Calculations on ZrN (P6_3/mmc) (P63/mmc starting geometry) with PET-OMat-S (machine-learned potential) yield a volume of 12 Å³ per atom. In experiments on ZrN (Fm-3m), the volume is 11.99 Å³/atom (diffraction).